Simulation summary

## ordered In0.8Al0.2As0.6Sb0.4 [R3m], (0001) plane strained biaxially by -0.75%
DFT (PBEsol) results
remark: without LO-TO splitting
maximum zone-center phonon frequency (no LO-TO splitting): 308 cm-1

## RuSn2 [I4/mcm], (110) plane strained biaxially by -2%
DFT (PBEsol) results
remark: without LO-TO splitting
maximum zone-center phonon frequency (no LO-TO splitting): 253 cm-1

## α-vanadium pentoxide
r²SCAN+D3(BJ) results
remark: without LO-TO splitting
maximum zone-center phonon frequency (no LO-TO splitting): 1047 cm-1
measured: highest zone-centre phonon = 996 cm⁻¹ (layered V2O5 (PDF 41-1426), powder, operando Raman spectroscopy)

## ordered LiMg0.5Hg0.5N [R3m]
DFT (PBEsol) results
remark: without LO-TO splitting
maximum zone-center phonon frequency (no LO-TO splitting): 519 cm-1

## In3Al2P2As3 [R3m]
DFT-LDA results
remark: without LO-TO splitting
maximum zone-center phonon frequency (no LO-TO splitting): 435 cm-1

## PbZn3SSe3 [Pmm2]
PET-OMat-S (machine-learned potential) results
remark: without LO-TO splitting
maximum zone-center phonon frequency (no LO-TO splitting): 269 cm-1

## Hf2N2O [C2/m]
r2SCAN meta-GGA results
remark: without LO-TO splitting
maximum zone-center phonon frequency (no LO-TO splitting): 692 cm-1

## Hf2PtSi2 [Immm]
HSE06 hybrid DFT results
remark: without LO-TO splitting
maximum zone-center phonon frequency (no LO-TO splitting): 475 cm-1

## ordered Mg0.5Hg0.5Te [I-42d]
DFT (PBEsol) results
remark: without LO-TO splitting
maximum zone-center phonon frequency (no LO-TO splitting): 253 cm-1

## Li6PO5I [F-43m]
DFT (PBEsol) results
remark: without LO-TO splitting
maximum zone-center phonon frequency (no LO-TO splitting): 997 cm-1

## K2YO6I [Fm-3m]
r2SCAN meta-GGA results
remark: without LO-TO splitting
maximum zone-center phonon frequency (no LO-TO splitting): 797 cm-1

## rhombohedral boron nitride, (0001) plane strained biaxially by +2%
rev-vdW-DF2 results
remark: without LO-TO splitting
maximum zone-center phonon frequency (no LO-TO splitting): 1236 cm-1
measured: unstrained BN (rhombohedral, ABC stacking, R3m): highest zone-centre phonon = 1366 cm⁻¹ (powder, Raman spectroscopy)

## ScLiSe2 [R3m]
r2SCAN meta-GGA results
remark: without LO-TO splitting
maximum zone-center phonon frequency (no LO-TO splitting): 420 cm-1

## trirutile zinc tantalate, under uniaxial strain of +1.5% in the [001] direction
DFT (PBEsol) results
remark: without LO-TO splitting
maximum zone-center phonon frequency (no LO-TO splitting): 874 cm-1

## TiRu5 [Cmmm]
r2SCAN meta-GGA results
remark: without LO-TO splitting
maximum zone-center phonon frequency (no LO-TO splitting): 249 cm-1

## CuP2 [P21/c]
r2SCAN meta-GGA results
remark: without LO-TO splitting
maximum zone-center phonon frequency (no LO-TO splitting): 491 cm-1
measured: CuP2 (monoclinic, P21/c): highest zone-centre phonon = 496 cm⁻¹ (film, 300 K, Raman)